Computed values

Calculations on hexagonal VTiGe (space group P-62m, no. 189) with MACE-MPA-0 (machine-learned potential) (remark: without LO-TO splitting) yield an ω_max(Γ) of 328 cm⁻¹.
Calculations on monoclinic Al₃Ga₂Sb₂As₃ (space group Cm, no. 8) with DFT-HSE06 (remark: without LO-TO splitting) yield an ω_max(Γ) of 358 cm⁻¹.
Calculations on tetragonal Fe₃Co₄Ge (space group P4/mmm, no. 123) (at 8 GPa) with DFT-PBEsol (remark: without LO-TO splitting) yield an ω_max(Γ) of 326 cm⁻¹.
With DFT-HSE06, we obtain for K2SnH6 (space group P-3m1) (remark: without LO-TO splitting) an ω_max(Γ) of 1611 cm⁻¹.
With DFT-PBEsol, we obtain for rhombohedral BaSrSe₂O₆ (space group R-3, no. 148) (+1% uniaxial strain along [1-100]) (remark: without LO-TO splitting) an ω_max(Γ) of 767 cm⁻¹.
With optPBE-vdW, we obtain for trigonal SrSbPO₆ (space group P312, no. 149) (remark: without LO-TO splitting) an ω_max(Γ) of 723 cm⁻¹.
Calculations on ZrRuRhZn (space group Pmmm) with SevenNet-l3i5 (machine-learned potential) (remark: without LO-TO splitting) yield an ω_max(Γ) of 233 cm⁻¹.
Calculations on rhombohedral GaScSeTe₂ (space group R-3m, no. 166) with rVV10 (remark: without LO-TO splitting) yield an ω_max(Γ) of 211 cm⁻¹.
Calculations on cubic ZrAuCuIn (space group F-43m, no. 216) with PET-MAD-S 1.6 (machine-learned potential) (remark: without LO-TO splitting) yield an ω_max(Γ) of 159 cm⁻¹.
Calculations on tetragonal AgCd₂GaTe₄ (space group I-42m, no. 121) (+0.5% biaxial strain in the (001) plane) with DFT-r2SCAN (remark: without LO-TO splitting) yield an ω_max(Γ) of 194 cm⁻¹.
Calculations on A15 tungsten (+0.5% uniaxial strain along [110]) with GFN1-xTB (tight binding) (remark: without LO-TO splitting) yield an ω_max(Γ) of 376 cm⁻¹.
Calculations on tetragonal Zr₂ZnAl (space group P4/mmm, no. 123) with MACE-MPA-0 (machine-learned potential) (remark: without LO-TO splitting) yield an ω_max(Γ) of 268 cm⁻¹.
With DFT-r2SCAN, we obtain for SrHfP2O8 (space group P-3) (remark: without LO-TO splitting) an ω_max(Γ) of 1205 cm⁻¹.
Calculations on orthorhombic CsCuSe (space group Cmcm, no. 63) (-2.4% uniaxial strain along [100]) with MACE-MPA-0+D3(BJ) (machine-learned potential) (remark: without LO-TO splitting) yield an ω_max(Γ) of 323 cm⁻¹.
Experimentally, SrCuO2 (Cmcm) at ambient pressure has a highest zone-centre phonon of 580 cm⁻¹ (single crystal, polarized far-infrared reflectivity fit). With DFT-r2SCAN, we obtain for orthorhombic SrCuO₂ (space group Cmcm, no. 63) (at 2.5 GPa) (remark: without LO-TO splitting) an ω_max(Γ) of 586 cm⁻¹.
Calculations on SnCdTe2 (space group P3m1) with vdW-DF3-opt2 (remark: without LO-TO splitting) yield an ω_max(Γ) of 168 cm⁻¹.